DFT results

Mo3Pd13 [Amm2], neutral Pd-on-Mo antisite (next to 1 Mo and 11 Pd), 32-atom cell
functional: rev-vdW-DF2
density of states within about 0.4 eV of the Fermi level: 0.997 states/eV per atom

intermetallic TaMnPd6 [P4/mmm], titanium dopant on a tantalum site (Ti_Ta), substituted fraction x = 1/4
functional: BEEF-vdW
density of states within about 0.4 eV of the Fermi level: 0.500 states/eV per atom
spin polarisation near the Fermi level: 17.18 %
net spin moment of the cell: 17.84 μB
largest spin moment on one atom: 4.005 μB

Mg2Cu3Zn [P63/mmc]
functional: PBEsol
density of states within about 0.4 eV of the Fermi level: 0.346 states/eV per atom

intermetallic MnFe4Pt3Ni2 [C2/m], copper dopant on a nickel site (Cu_Ni), substituted fraction x = 1/6
functional: BEEF-vdW
density of states within about 0.4 eV of the Fermi level: 0.803 states/eV per atom
spin polarisation near the Fermi level: -45.27 %
net spin moment of the cell: 51.58 μB
largest spin moment on one atom: 3.457 μB

intermetallic Mg5Ag5Zn2 [C2/m], gallium dopant on a zinc site (Ga_Zn), substituted fraction x = 1/6
functional: PBEsol
density of states within about 0.4 eV of the Fermi level: 0.295 states/eV per atom

AuSb2S2 [P-1]
functional: HSE06
density of states within about 0.4 eV of the Fermi level: 0.178 states/eV per atom

intermetallic SrAg6Zn6 [C2/m], neutral zinc vacancy (V_Zn) (site 1 of 2), supercell size: 26 atoms
functional: GAM
density of states within about 0.4 eV of the Fermi level: 0.349 states/eV per atom

Ca2Ir5B4 (calcium iridium boride) [Fmmm], nickel dopant on an iridium site (Ni_Ir) (site 3 of 3), substituted fraction x = 1/15
functional: AM05
density of states within about 0.4 eV of the Fermi level: 0.296 states/eV per atom

Ca2MgPt4Si3 (calcium magnesium platinum silicide) [P-4m2], lead dopant on a silicon site (Pb_Si) (4-fold site), substituted fraction x = 1/12
functional: HSE06
density of states within about 0.4 eV of the Fermi level: 0.381 states/eV per atom

Zr3NiO (zirconium nickel oxide) [Cmcm], germanium dopant on a nickel site (Ge_Ni), substituted fraction x = 1/6
functional: LDA
density of states within about 0.4 eV of the Fermi level: 0.733 states/eV per atom

intermetallic MgFe2 [Fd-3m]
functional: HISS
density of states within about 0.4 eV of the Fermi level: 0.385 states/eV per atom
spin polarisation near the Fermi level: -35.47 %
largest spin moment on one atom: 2.859 μB

Y5ScAs3Te3 [Cm]
functional: rMS-RPBEl
density of states within about 0.4 eV of the Fermi level: 0.383 states/eV per atom

La4Te7 (lanthanum telluride) [Cmm2], neutral tellurium vacancy (V_Te) (6-fold site), supercell size: 33 atoms
functional: r2SCAN+D3(BJ)-ATM
density of states within about 0.4 eV of the Fermi level: 0.198 states/eV per atom

intermetallic Mg2RhAl3 [R-3m], gold dopant on a rhodium site (Au_Rh), substituted fraction x = 1/4
functional: optB86b-vdW
remark: doubtful
density of states within about 0.4 eV of the Fermi level: 0.351 states/eV per atom

Heusler TiCo2Al
functional: PBEsol
density of states within about 0.4 eV of the Fermi level: 0.580 states/eV per atom
spin polarisation near the Fermi level: 38.28 %
largest spin moment on one atom: 0.567 μB
experiment: ordered moment 0.35 μB (for Co)

Mn2CoGe (manganese cobalt germanide) [P4/mmm]
functional: SOGGA
density of states within about 0.4 eV of the Fermi level: 0.916 states/eV per atom
spin polarisation near the Fermi level: -7.32 %
largest spin moment on one atom: 2.204 μB